DFT results

Within PET-OMat-S (machine-learned potential), KLaRbTe4Y in #10 (biaxial ε∥ = +0.8%, (001) plane) is found to have an energy relative to the unstrained cell of 0.769 meV/atom and a mean in-plane stress, positive in tension of 0.390 GPa.
CoFe2NiP4Pd4 in #121 was studied in r2SCAN meta-GGA, where its lattice constant a equals 5.088 Å, its lattice constant c equals 11.61 Å, its density equals 8.602 g/cm³, its mean distance to the nearest neighbour equals 2.225 Å, its shortest distance from Co to its first shell of neighbours equals 2.166 Å and its longest distance from Co to its first shell of neighbours equals 2.166 Å.
AsGa6P3Sb2 in #1 was studied in DFT (PBEsol), where its lowest optical phonon at the zone centre (negative if imaginary) equals 56.53 cm⁻¹.
Within DFT (PBEsol), the lead calcium telluride Pb4CaTe5 in #139 is found to have a lowest optical phonon at the zone centre (negative if imaginary) of 20.25 cm⁻¹.
Within PET-OMAD-S (machine-learned potential), magnesium selenide in #160 is found to have a shear modulus (Hill average) of 10.51 GPa, a Young's modulus (Hill average) of 29.31 GPa, an energy relative to the zinc blende structure of -3.52 meV/atom, a Poisson's ratio (Hill average) of 0.394, a longitudinal speed of sound in a polycrystal of 4.277 km/s and a transverse speed of sound in a polycrystal of 1.791 km/s.
Hf2CuC in P63/mmc was studied in HSE06 hybrid DFT (remark: doubtful: it includes the strain energy of another functional's geometry), where its energy of formation equals -0.46 eV/atom.
disilicon dinitride oxide in #36 (biaxial ε∥ = -1.5%, (010) plane) was studied in r2SCAN meta-GGA, where its volume equals 11.6 Å³/atom. As measured, unstrained Si2N2O (Cmc21) has a volume of 11.70 Å³/atom (diffraction).
Within DFT-LDA, B2 CdSr is found to have a volume of 29.7 Å³/atom. Experiment gives it a volume of 32.07 Å³/atom (diffraction).
the gold indium telluride AuInTe2 in #121 was studied in DFT (PBEsol) (remark: doubtful), where its mean electronic relative permittivity equals 9.970 and its long-wavelength refractive index (mean over directions) equals 3.157. When AuInTe2 (chalcopyrite, I-42d) is measured, the refractive index is 3.3 (film, at 650 nm).
Within DFT (PBEsol), arsenopyrite-type AsFeTe (uniaxial strain ε = -1% along [010]) is found to have an energy relative to the unstrained cell of 1.654 meV/atom and a uniaxial stress, positive in tension of -3.063 GPa.
Mo3S5Se in P3m1 was studied in HSE06+D3(BJ), where its energy of formation equals -1.02 eV/atom.
the rubidium yttrium gallium bromide Rb2YGaBr6 in #148 was studied in r2SCAN meta-GGA (remark: doubtful), where its hole mass (harmonic mean over directions) equals 0.849 m_e.
AgBr2ClPb in #6 was studied in PET-MAD-S 1.6 (machine-learned potential), where its highest zone-centre vibration of the computed cell equals 174.6 cm⁻¹ and its energy of mixing from AgPbBr3 and AgPbCl3 in the Pm structure equals 4.792 meV/atom.
Within DFT (PBEsol), the Ta-Nb-Cd-Ag compound Ta5NbCd3Ag in #38 is found to have a volume of 18.3 Å³/atom.
Within RPA@r2SCAN, CNNb2Zr2 in #156 is found to have an energy of formation of -0.83 eV/atom.
Within r2SCAN meta-GGA, cesium tetrafluoroaluminate in #123 is found to have a lowest optical phonon at the zone centre (negative if imaginary) of 87.08 cm⁻¹.